Computed values

Formula; Symmetry; Functional; Calculated band gap E_g [eV]; experimental value
ZnTe; Pmmn; HSEsol; 2.06; ZnTe (F-43m): band gap = 2.39 eV (2 K)